Simulation summary

- zinc-blende carborundum: PET-OMat-S (machine-learned potential) mean atomic volume 10.5 Å³ per atom [measured: volume 10.35 Å³/atom (diffraction)]
- carbon (C) (R-3m), -1.2% isotropic strain within the (0001) plane: rev-vdW-DF2 mean atomic volume 8.6 Å³ per atom [measured: unstrained C (Fd-3m): volume 5.67 Å³/atom (diffraction)]
- wurtzite magnesium selenide: LDA mean atomic volume 25.8 Å³ per atom
- alpha-germanium(II) telluride (R3m), under an applied pressure of 3 GPa: PBE mean atomic volume 26.6 Å³ per atom [measured: GeTe (Fm-3m) at ambient pressure: volume 27.16 Å³/atom (diffraction)]